DFT results

Ge2Sc2S2Te3 (Cm, No. 8), 1.5 GPa by r2SCAN => calculated band gap 0.73 eV
rock-salt ZrN (Fm-3m), -0.8% uniaxial strain along [110] by PBEsol => density of states within about 0.2 eV of the Fermi energy 0.323 states/eV per atom, average Fermi velocity 10.34 10⁵ m/s, E_strain 0.754 meV per atom, uniaxial stress σ (positive in tension) -2.653 GPa
cobalt monoboride (CoB) (Cmcm, No. 63), uniaxial strain ∥ [100]: +1.2% by PET-OMat-S (machine-learned potential) => lowest Γ-point phonon frequency excluding acoustic modes (imaginary reported as negative) 179.6 cm⁻¹
alpha-gallium arsenate (P3_121, No. 152) by LDA (remark: doubtful) => direction-averaged hole mass mh (harmonic mean) 6.547 m0
ruthenium dioxide (RuO2) (I4_1/amd, No. 141) by PBE (remark: doubtful: it includes the strain energy of another functional's geometry) => ΔE relative to the rutile structure 178.2 meV per atom
scandium(III) telluride (Sc2Te3), free-standing 2D crystal by PBEsol => E_vac − E_CBM 4.82 eV
InGaAl2Se6 (R3), -1% uniaxial strain along [11-20] by PBEsol => calculated band gap 0.21 eV
rhombohedral Cr2Se3 (R-3), +2.4% biaxial strain in the (0001) plane by optB86b-vdW => magnetic moment per atom 1.20 μB/atom
nickel (Ni) by PBE => elastic stiffness constant C12 156.5 GPa, elastic stiffness constant C44 127.7 GPa, largest local magnetic moment (spin contribution) 0.665 μB, Hill-averaged Poisson ratio 0.294, longitudinal sound speed in the polycrystalline material 5.978 km/s, shear sound speed (polycrystalline) 3.228 km/s [measured: C12 150 GPa (10 MHz pulse-echo), C44 124.7 GPa (fcc), ordered moment 0.6 μB (fcc, for Ni, 0 K, neutron diffraction), Poisson's ratio 0.31 (293 K), longitudinal speed of sound 5480 m/s, transverse speed of sound 2.972 km/s (commercially pure)]
HfSiC2 (P6_3mc, No. 186) by PBEsol => atomic volume 12.9 Å³ per atom
GaBAsSb (P3m1, No. 156) by LDA (remark: doubtful: the cell is unstable against strain in DFT) => elastic stiffness constant C11 135.1 GPa, elastic stiffness constant C12 63.77 GPa, elastic stiffness constant C13 40.15 GPa, elastic stiffness constant C33 97.43 GPa, elastic stiffness constant C44 -16.53 GPa
ordered Mg0.2Hg0.8S (I-4, No. 82), uniaxial strain ∥ [110]: +3% by PET-MAD-S 1.6+D3(BJ) (machine-learned potential) => E_strain 1.810 meV per atom, uniaxial stress σ (positive in tension) 0.864 GPa
ordered In1.5Ga0.5O3 (R3, No. 146) by PBEsol => atomic volume 11.9 Å³ per atom
ordered AgTa0.5Nb0.5O3 (R-3, No. 148) by PBE => ρ 7.822 g/cc, avg. NN distance rNN 2.096 Å, lattice parameter a 5.560 Å, unit-cell parameter c 13.93 Å, average distance from the Ag site to its 3 nearest neighbors 2.451 Å
VSnS3Se (P3m1, No. 156) by PW91 => magnetic moment per atom 0.18 μB/atom
ordered Cd0.5Zn0.5Se (P3m1, No. 156) by GW (G0W0@PBE) => calculated direct band gap 1.577 eV [measured: Cd0.5Zn0.5Se (alloy, F-43m): band gap 2.1 eV (experimental value quoted from Adachi's 2009 compilation)]
MgNiFe4O8 (R3m, No. 160), -0.8% (0001) biaxial strain by LDA+U (remark: not the ground state) => magnetic moment per atom 1.57 μB/atom [measured: MgNiFe4O8 (alloy, Fd-3m): saturation moment per atom 0.2132 μB (nanostructure, 5 K, SQUID saturation magnetization)]
NaYAsBr (R3m, No. 160), +2% (0001) biaxial strain by LDA => calculated band gap 2.03 eV
ordered Sn0.5Ge0.5 (I-4m2, No. 119) by r2SCAN => density of states within about 0.2 eV of the Fermi energy 0.417 states/eV per atom, average Fermi velocity 12.69 10⁵ m/s
Ag2HfMoF12 (Cmmm), +1% uniaxial strain along [010] by rev-vdW-DF2 => lattice parameter a 7.249 Å, unit-cell edge length b 7.343 Å, unit-cell parameter c 9.499 Å, ρ 4.717 g/cc, avg. NN distance rNN 1.971 Å, shortest bond length from Ag to its first coordination sphere 2.258 Å
NbSnS4 (P3m1, No. 156) by WC (remark: doubtful: it includes the strain energy of another functional's geometry) => formation energy per atom -0.75 eV atom⁻¹
rhombohedral double perovskite Ba2BiSbO6 by HSE06@PBE => calculated direct band gap 4.095 eV
ordered Cs0.5Li0.5Te0.25Se0.75 (P3m1, No. 156), 0.5 GPa by GW (G0W0@PBEsol) => calculated direct band gap 2.090 eV
akimotoite (magnesium metasilicate) (R-3, No. 148) by MACE-MPA-0 (machine-learned potential) => elastic stiffness constant C44 93.55 GPa [measured: C44 106 GPa (ilmenite structure, 298 K)]